PET-OMAD-S (machine-learned potential) run on TiTa4NbC6 (Cm), -4.5% uniaxial strain along [010] finished: cell volume per atom = 11 Å³/atom
revPBE run on RuSi₂ (Fm3̄m) finished: cell volume per atom = 15 Å³/atom
PBE+D3(BJ) run on GeSiO4 (C2), -1% uniaxial strain along [001] finished: cell volume per atom = 15 Å³/atom
PBE+U run on MnCuCs₂F₆ (R3m) finished: cell volume per atom = 17 Å³/atom
LDA run on TaGaBa₂O₆ (Fm3̄m) finished: cell volume per atom = 13 Å³/atom
PBEsol run on Nb₂CN (Pm), -1% (100) biaxial strain finished: cell volume per atom = 11 Å³/atom
PBE+U run on V4Mn2Fe3O18 (P-1) finished: cell volume per atom = 12 Å³/atom
GFN1-xTB (tight binding) run on Ga5AlP4As2 (P3m1), -0.8% uniaxial strain along [11-20] finished: cell volume per atom = 24 Å³/atom
LDA run on ordered Ga₀.₅Al₀.₅Se₀.₇₅S₀.₂₅ (P3m1), under 3 GPa finished: cell volume per atom = 21 Å³/atom
RPBE run on InAlAsBi (Pmm2) finished: cell volume per atom = 32 Å³/atom
PBE run on SnO₂ (C222₁) finished: cell volume per atom = 24 Å³/atom; vs experimental value: SnO2 (P42/mnm): volume = 11.92 Å³/atom (diffraction)
PBEsol run on NbHfNO₃ (P2₁) finished: cell volume per atom = 11 Å³/atom
PBE run on Pd₅Fe₅B₂ (F4̄3m) finished: cell volume per atom = 12 Å³/atom
PBE run on HfSiO₄ (P3̄m1) finished: cell volume per atom = 23 Å³/atom; vs experimental value: HfSiO4 (I41/amd): volume = 10.73 Å³/atom (diffraction)
LDA run on zinc-blende Si₀.₅Ge₀.₅ finished: cell volume per atom = 21 Å³/atom
MACE-MPA-0 (machine-learned potential) run on ordered TiSi₀.₇₅Ge₀.₂₅ (P2/m), under 5 GPa finished: cell volume per atom = 14 Å³/atom
PBEsol run on NiAl₂ (Immm) finished: cell volume per atom = 13 Å³/atom
SevenNet-l3i5 (machine-learned potential) run on Sn₂Ni₂Cu₃Ag (Pm), -1% (001) biaxial strain finished: cell volume per atom = 15 Å³/atom
PBE run on cubic ZrO₂, under 9 GPa finished: cell volume per atom = 11 Å³/atom; vs experimental value: ZrO2 (Fm-3m) at ambient pressure: volume = 11.34 Å³/atom (diffraction)
PBE+D3(BJ) run on ordered Cd₀.₅Zn₀.₅Se (R3m), -1% (0001) biaxial strain finished: cell volume per atom = 25 Å³/atom
r2SCAN run on WO₃ (P4̄2₁m), uniaxial strain ε = +1% along [110] finished: cell volume per atom = 14 Å³/atom; vs experimental value: unstrained WO3 (P21/c): volume = 13.24 Å³/atom (diffraction)
PBE run on AlYO3 (P3m1) finished: cell volume per atom = 13 Å³/atom; vs experimental value: AlYO3 (P63/mmc): volume = 12.34 Å³/atom (diffraction)
rev-vdW-DF2 run on VMoS₄ (P6̄m2), +1.5% (0001) biaxial strain finished: cell volume per atom = 18 Å³/atom
PBE run on antifluorite Mg₂Ge finished: cell volume per atom = 22 Å³/atom
PET-OMat-S (machine-learned potential) run on CdS (R3m), relaxed from R3m polymorph 2 finished: cell volume per atom = 26 Å³/atom; vs experimental value: CdS (F-43m): volume = 24.81 Å³/atom (diffraction)
LDA run on CsRb (P4/mmm), +1% biaxial strain in the (100) plane finished: cell volume per atom = 91 Å³/atom
SevenNet-l3i5+D3(BJ) (machine-learned potential) run on VScPb₂O₆ (Amm2) finished: cell volume per atom = 14 Å³/atom
PET-OMat-S (machine-learned potential) run on ordered Cd₀.₂Hg₀.₂Zn₀.₆S (R3m) finished: cell volume per atom = 23 Å³/atom
PBE+SOC run on Ta (Im-3m) finished: cell volume per atom = 18 Å³/atom; vs experimental value: volume = 18.01 Å³/atom (diffraction)
r2SCAN run on Mo₂WTaP₄ (Pmm2) finished: cell volume per atom = 15 Å³/atom
AM05 run on ordered Ga₀.₅Al₀.₅As (P3m1) finished: cell volume per atom = 23 Å³/atom
PBE run on HgMnS2 (P3m1) finished: cell volume per atom = 25 Å³/atom